First-principles data

Task: estimate the MS2 result for SnSi3C2Ge2 (space group Amm2, #38).
Answer: density of states within about 0.2 eV of the Fermi level 0.198 states/eV per atom

Task: estimate the PBEsol result for BaCd2Sb2 (space group P-3m1) (remark: doubtful).
Answer: density of states within about 0.2 eV of the Fermi level 0.045 states/eV per atom

Q: What does rSCAN give for ScTi3N4 (space group Pm-3m, #221)?
A: The density of states within about 0.2 eV of the Fermi level is 0.384 states/eV per atom.

Q: What does PBE give for YPb3 (space group Pm-3m, #221) (remark: doubtful)?
A: The density of states within about 0.2 eV of the Fermi level is 0.536 states/eV per atom and the mean Fermi velocity is 6.085 10⁵ m/s.

Task: estimate the revPBE result for a 2D sheet of HfTe2.
Answer: density of states within about 0.2 eV of the Fermi level 0.293 states/eV per atom

Q: What does LDA give for ZnZrO3 (space group Pm-3m, #221) (at 6 GPa) (remark: doubtful)?
A: The density of states within about 0.2 eV of the Fermi level is 0.248 states/eV per atom.

Q: What does PBEsol+D3(BJ) give for Au3CuSn4 (space group P2/m, #10) ([001] axis strained uniaxially by +1.5%)?
A: The density of states within about 0.2 eV of the Fermi level is 0.343 states/eV per atom.

Task: estimate the PBE result for ordered Hf0.75Zr0.25N (space group Cmmm, #65) ([001] axis strained uniaxially by +1.5%).
Answer: density of states within about 0.2 eV of the Fermi level 0.322 states/eV per atom, energy relative to the unstrained cell 2.884 meV/atom and uniaxial stress, positive in tension 5.046 GPa

Task: estimate the PBE result for AgNiAsCl (space group R3m, #160) (-0.8% (0001) biaxial strain).
Answer: density of states within about 0.2 eV of the Fermi level 0.619 states/eV per atom, mean Fermi velocity 3.231 10⁵ m/s, energy relative to the unstrained cell 0.543 meV/atom and mean in-plane stress, positive in tension -0.524 GPa

Q: What does PBEsol give for AgInSn (space group Cm, #8) (at the lattice parameters of CuInSn)?
A: The density of states within about 0.2 eV of the Fermi level is 0.327 states/eV per atom and the mean Fermi velocity is 11.34 10⁵ m/s.

Task: estimate the r2SCAN result for Sr2TiRuO6 (space group I4/m, #87).
Answer: density of states within about 0.2 eV of the Fermi level 0.209 states/eV per atom, spin polarisation near the Fermi level -100 % and largest spin moment on one atom 1.463 μB

Q: What does LDA give for Cu3Zn2Al5 (space group Cm) (+2.4% uniaxial strain along [001])?
A: The density of states within about 0.2 eV of the Fermi level is 0.274 states/eV per atom, the energy relative to the unstrained cell is 2.288 meV/atom and the uniaxial stress, positive in tension is 2.030 GPa.

Task: estimate the r2SCAN result for BaTi2HfO6 (space group R32, #155).
Answer: density of states within about 0.2 eV of the Fermi level 0.296 states/eV per atom, spin polarisation near the Fermi level 80.64 % and largest spin moment on one atom 0.804 μB

Q: What does LDA (VWN) give for DyPtBi (space group F-43m, #216)?
A: The density of states within about 0.2 eV of the Fermi level is 3.725 states/eV per atom, the mean Fermi velocity is 0.430 10⁵ m/s, the spin polarisation near the Fermi level is -94.52 % and the largest spin moment on one atom is 4.747 μB.

Task: estimate the r²SCAN+D3(BJ) result for SrCu2N2 (space group P2/m) (+1.5% biaxial strain in the (010) plane, other dimensions held).
Answer: density of states within about 0.2 eV of the Fermi level 0.616 states/eV per atom

Task: estimate the PBE result for PbSi (space group I-4m2, #119).
Answer: density of states within about 0.2 eV of the Fermi level 0.494 states/eV per atom and mean Fermi velocity 11.44 10⁵ m/s

Task: estimate the r2SCAN result for Ag5CuSn2 (space group Pmm2, #25).
Answer: density of states within about 0.2 eV of the Fermi level 0.249 states/eV per atom

Task: estimate the PBE result for ordered In0.5Al0.5Sb (space group Cm, #8) (+0.5% (100) biaxial strain).
Answer: density of states within about 0.2 eV of the Fermi level 0.442 states/eV per atom, energy relative to the unstrained cell 0.228 meV/atom and mean in-plane stress, positive in tension 0.445 GPa

Q: What does PBEsol give for fcc Cu?
A: The density of states within about 0.2 eV of the Fermi level is 0.298 states/eV per atom, the mean Fermi velocity is 10.87 10⁵ m/s, the shear modulus (Hill average) is 60.38 GPa, the Young's modulus (Hill average) is 161.9 GPa, the elastic constant C11 is 210.7 GPa and the elastic constant C12 is 149.0 GPa.
Experimentally, Cu (Fm-3m) has a shear modulus of 44.1 GPa (polycrystal, 298 K, annealed), a Young's modulus of 117 GPa (fcc), a C11 of 169 GPa (fcc) and a C12 of 121.4 GPa (single crystal, 300 K).

Task: estimate the PBE result for Au4PbBi (space group F-43m) (+1.6% biaxial strain in the (001) plane, other dimensions held).
Answer: density of states within about 0.2 eV of the Fermi level 0.372 states/eV per atom and mean in-plane stress, positive in tension 2.735 GPa

Task: estimate the PBEsol result for LiWRu2 (space group Fm-3m, #225).
Answer: density of states within about 0.2 eV of the Fermi level 0.714 states/eV per atom, mean Fermi velocity 3.943 10⁵ m/s, shear modulus (Hill average) 97.84 GPa, Young's modulus (Hill average) 258.9 GPa, elastic constant C11 372.7 GPa and elastic constant C12 178.9 GPa

Task: estimate the LDA result for TiTaRu2 (space group Fm-3m, #225) (remark: doubtful).
Answer: density of states within about 0.2 eV of the Fermi level 0.812 states/eV per atom

Task: estimate the PBE result for Sn2C3Si3 (space group Pm, #6).
Answer: density of states within about 0.2 eV of the Fermi level 0.250 states/eV per atom

Task: estimate the revPBE result for cubic Laves phase LaAl2 (space group Fd-3m) (at 3 GPa).
Answer: density of states within about 0.2 eV of the Fermi level 0.595 states/eV per atom

Q: What does vdW-DF-cx give for YNi2Si2 (space group I4/mmm, #139)?
A: The density of states within about 0.2 eV of the Fermi level is 0.610 states/eV per atom.

Q: What does PBE give for Zr2TiPtSi4 (space group Pm) (+2% biaxial strain in the (100) plane, other dimensions held)?
A: The density of states within about 0.2 eV of the Fermi level is 0.498 states/eV per atom, the energy relative to the unstrained cell is 10.98 meV/atom and the mean in-plane stress, positive in tension is 5.118 GPa.

Q: What does PBEsol give for BiP3Se2Te4 (space group Imm2, #44)?
A: The density of states within about 0.2 eV of the Fermi level is 0.535 states/eV per atom.

Task: estimate the PBEsol result for BaFe2SnO6 (space group P4/mmm, #123) (at 1.5 GPa).
Answer: density of states within about 0.2 eV of the Fermi level 0.362 states/eV per atom, spin polarisation near the Fermi level 10.18 % and largest spin moment on one atom 2.587 μB

Task: estimate the optB88-vdW result for CuAuTe (space group Cmcm).
Answer: density of states within about 0.2 eV of the Fermi level 0.229 states/eV per atom

Q: What does PBE give for ordered Hf0.6Zr0.4N (space group R-3m, #166)?
A: The density of states within about 0.2 eV of the Fermi level is 0.319 states/eV per atom.

Task: estimate the PBEsol result for dhcp Al (space group P63/mmc) (at 1.5 GPa).
Answer: density of states within about 0.2 eV of the Fermi level 0.400 states/eV per atom and mean Fermi velocity 12.98 10⁵ m/s

Task: estimate the LDA result for FeWS3Se (space group P3m1, #156) (at 1.5 GPa).
Answer: density of states within about 0.2 eV of the Fermi level 0.545 states/eV per atom, spin polarisation near the Fermi level -38.10 % and largest spin moment on one atom 1.422 μB